Simulation summary

Within DFT (PBE), tetragonal Cr3P (I-4, tetragonal) (+1.5% biaxial strain in (001), no Poisson relaxation) (remark: doubtful) is found to have a mean nearest-neighbor separation of 2.327 Å, a minimum first-shell distance around Cr of 2.321 Å and a largest Cr–ligand distance in the first coordination shell of 2.926 Å.

orthorhombic As3In4N (Pmm2, orthorhombic) ((010) in-plane biaxial strain of -1%) was studied in DFT-LDA, where its density of states within about 0.2 eV of the Fermi energy equals 0.054 states/eV per atom, its ΔE vs. the undeformed cell equals 2.034 meV/atom and its avg. in-plane stress (+ = tension) equals -1.279 GPa.

Within DFT (PBEsol), trigonal ordered Hg0.25Zn0.75Te (P3m1, trigonal) is found to have an electron band mass of 0.05 mₑ.

Within DFT (PBE), monoclinic CuMgO2 (Cm, monoclinic) is found to have a heat of formation of -1.5 eV per atom.

Co4GeSi (P-6m2) was studied in DFT (PBEsol), where its heat of formation equals -0.3 eV per atom.

orthorhombic Si2Ta2VZr (Amm2, orthorhombic) (P = 6 GPa) was studied in r2SCAN meta-GGA, where its density of states within about 0.2 eV of the Fermi energy equals 0.634 states/eV per atom.

MgZn2O3 (P3m1) was studied in DFT (PBE) (remark: without LO-TO splitting), where its ω_max(Γ) equals 565 1/cm.

Within RPBE, antifluorite Na2S (Fm-3m, cubic) ((001) in-plane biaxial strain of +1.6%) is found to have a frequency of the lowest Γ-point optical mode (negative values denote imaginary frequencies) of 179.0 1/cm.

When O5Ta2 (Pmmm) at ambient pressure is measured, the volume is 12.73 Å³/atom (diffraction). Within DFT (PBE), orthorhombic O5Ta2 (Cmmm, orthorhombic) (P = 5 GPa) is found to have an atomic volume of 14 Å^3/atom.

tetragonal Ca2O6SnTi (P4mm, tetragonal) was studied in DFT (PBEsol), where its frequency of the lowest Γ-point optical mode (negative values denote imaginary frequencies) equals 21.21 1/cm and its mean electronic dielectric constant ε∞ equals 4.793.

rutile GeO2 (P42/mnm) (+2% uniaxial strain along [001], other dimensions held) was studied in DFT (PBEsol), where its frequency of the lowest Γ-point optical mode (negative values denote imaginary frequencies) equals 158.7 1/cm.

Within DFT (PBE), BaCa3O4 (C2/m) (-0.75% biaxial strain in the (010) plane) is found to have a computed min. direct gap of 3.015 eV.

rhombohedral O3Sc2 (R-3, rhombohedral) (P = 4 GPa) was studied in rigid-ion Morse (force field), where its enthalpy relative to the R-3c phase equals 112.5 meV/atom.

Within DFT (PBEsol), InGa2As2Sb (Imm2) (-2% biaxial strain in the (001) plane) is found to have an atomic volume of 26 Å^3/atom.

Au2PdIn3Sn6 (Cm) (-0.75% biaxial strain in the (100) plane) was studied in DFT (PBEsol), where its atomic volume equals 25 Å^3/atom.

trigonal AlAsGa2P2 (P3m1, trigonal) was studied in DFT (PBE), where its frequency of the lowest Γ-point optical mode (negative values denote imaginary frequencies) equals 45.25 1/cm.

In the lab, Rb2CuCl4 (Cmce) shows a = 15.54 Å (295 K, neutron powder diffraction, on the paper's own axes). Within DFT (PBEsol), Rb2CuCl4 (Cmce) is found to have an a of 15.56 Å, a lattice parameter b of 6.996 Å, a lattice parameter c of 6.997 Å, a ρ of 3.281 g/cm³, a mean nearest-neighbor separation of 2.583 Å and a minimum first-shell distance around Rb of 3.273 Å.

A two-dimensional (2D) nanosheet of PtSe2 (+2.4% in-plane uniaxial strain perpendicular to the shortest lattice vector) was studied in HSE06 hybrid DFT, where its computed min. direct gap equals 2.058 eV.

In experiments on GaAs (F-43m), the volume is 22.59 Å³/atom (diffraction). Within PET-MAD-S 1.6 (machine-learned potential), rock-salt GaAs (Fm-3m) is found to have an atomic volume of 19 Å^3/atom.

In the lab, PtSi (Pnma) shows a volume of 14.79 Å³/atom (diffraction). Within PET-OMat-S (machine-learned potential), MnP-type PtSi is found to have an atomic volume of 15 Å^3/atom.

orthorhombic AlInN3Sc (Imm2, orthorhombic) was studied in RPBE, where its computed energy band gap equals 2.0 eV.

Experimentally, HfO3Pb (perovskite, Pbam) has a band gap of 3.4 eV (optical measurement). Within HSE06@PBE, cubic perovskite HfO3Pb is found to have a computed energy band gap of 3.5 eV.

rhombohedral LaO6SbTi2 (R3, rhombohedral) was studied in DFT (PBE), where its density of states within about 0.2 eV of the Fermi energy equals 0.383 states/eV per atom, its spin polarisation of the electronic states near the Fermi level equals 87.33 % and its maximum spin magnetic moment on a single atom equals 0.891 Bohr magnetons.

tetragonal ordered SrHf0.5Zr0.5O3 (I4/m, tetragonal) ((001) in-plane biaxial strain of +1.6%) was studied in DFT (PBE), where its computed min. direct gap equals 3.978 eV.